First-principles data

At the r2SCAN with independent particles and HSE06's gap level, ZnCa2H6 [Fm-3m] (gap: HSE06, wavelength: 589, thickness: 500) shows an ion-clamped dielectric constant within the independent-particle approximation (IPA) of 5.34.
According to r2SCAN, InMo6S8 [R-3] has a theoretical density of 5.65 g cm⁻³, an E_hull (compound itself excluded from the hull) of 14 meV/atom, a cohesive energy E_c of 4.74 eV per atom and a N(E_F) of 0.49 per eV per atom.
At the HSE06 level, RuPtSiS3 [P21] shows a calculated direct band gap of 1.32 eV.
At the r2SCAN level, Cu4U3Ge4 [Immm] shows a calculated E_g of 0.0 eV.
At the r2SCAN level, Ga2Os [Fddd] shows a theoretical density of 12.91 g cm⁻³ and a cohesive energy E_c of 4.80 eV per atom.
At the r2SCANh level, PbRaSe2 [R-3m] shows a calculated direct band gap of 2.37 eV, a theoretical density of 7.11 g cm⁻³ and an E_hull (compound itself excluded from the hull) of 37 meV/atom.
At the r2SCAN level, SnCrKO4 [Pm] shows a net magnetization of 0.0 μ_B/atom.
According to r2SCAN+rVV10, Fe2CuTlS4 [P4122] has a formation enthalpy of -0.5 eV per atom.
According to r2SCAN, Li2GeTeO6 [R3] has a formation enthalpy of -1.7 eV per atom.
According to PBEsol, Al4ScY [F-43m] has a net magnetization of 0.0 μ_B/atom.
According to r2SCAN, Pb4Cd3Mg2 [I4/mmm] has a formation enthalpy of 0.0 eV per atom.
According to r2SCAN, Ni2TlSe2 [I4/mmm] has a largest atomic magnetic moment of 0.78 μ_B, a saturation magnetization of 0.00 T, a magnitude of the spin polarisation of the Fermi-level density of states of 0.0 % and an energy by which FM order is favored over the best competing order of -9 meV per magnetic atom.
At the PBE level, Fe3TaB2 [P6/mmm] (non-spin-polarized) shows a shear modulus of elasticity of 149 GPa and an elastic modulus (E) of 380 GPa.
At the r2SCAN level, Ni3Li2F12 [Cmm2] shows a largest atomic magnetic moment of 1.60 μ_B, a saturation magnetization of 0.00 T and an energy by which FM order is favored over the best competing order of -6 meV per magnetic atom.
According to r2SCAN+U, NiKO2 [P3121] has a net magnetization of 0.0 μ_B/atom.
At the HSE06 level, BiCa2F7 [Fmm2] shows a volume of 14 A^3/atom.
At the r2SCAN+rVV10 level, LiNiRuF6 [R3] shows a volume of 11 A^3/atom.
At the r2SCAN+rVV10 level, PtTi2O6 [P-31m] shows a volume of 12 A^3/atom.
At the r2SCAN level, Os2Ru4Nd3P6 [I-4m2] shows a theoretical density of 9.16 g cm⁻³, an E_hull (compound itself excluded from the hull) of 19 meV/atom and a N(E_F) of 0.38 per eV per atom.
According to r2SCAN+rVV10, CuLi2RbS2 [I4/mmm] has a theoretical density of 2.94 g cm⁻³, an E_hull (compound itself excluded from the hull) of 50 meV/atom and a cohesive energy E_c of 3.53 eV per atom.
According to r2SCAN+U, wolframite-type WMgO4 has a volume of 11 A^3/atom. In the lab, WMgO4 (P2/c) shows a volume of 11.00 Å³/atom (diffraction).
At the PBEsol level, NaEuTi2O6 [Cm] shows a non-f band gap (PBEsol, valence from the Hubbard-I limit) of 2.3 eV.
According to r2SCAN, wurtzite LiF has a theoretical density of 2.19 g cm⁻³, an E_hull (compound itself excluded from the hull) of 32 meV/atom and a cohesive energy E_c of 4.37 eV per atom. When LiF (Fm-3m) is measured, the cohesive energy is 852 kJ/mol (atomization energy of the solid, per formula unit). When LiF (rock-salt, Fm-3m) is measured, the density is 2.6 g/cm³.
According to G0W0 with spin-orbit coupling, TlCd2Se3 [P1] has a calculated E_g of 2.0 eV.
At the HSE06 level, HgRb2F4 [R3m] shows a calculated direct band gap of 4.99 eV, a theoretical density of 4.83 g cm⁻³ and an E_hull (compound itself excluded from the hull) of 14 meV/atom.
At the PBE level, Ti2Nb3 [I4/mmm] shows a volume of 18 A^3/atom.
According to HSE06, WLaBaRbO6 [R3] has a calculated direct band gap of 4.04 eV.
At the r2SCAN level, MnLa3N4H [I4/mcm] shows a theoretical density of 6.74 g cm⁻³, an E_hull (compound itself excluded from the hull) of 4 meV/atom and a cohesive energy E_c of 5.27 eV per atom.
At the r2SCAN level, NaVO2 [P3m1] shows a formation enthalpy of -2.4 eV per atom.
According to r2SCAN, LuC [Fm-3m] has a volume of 14 A^3/atom.
According to r2SCAN, ThNi2Sn2 [P4/nmm] has a formation enthalpy of -0.5 eV per atom.
According to r2SCAN+rVV10, Tl2C15F2 [P1] has a bulk elastic modulus of 101 GPa.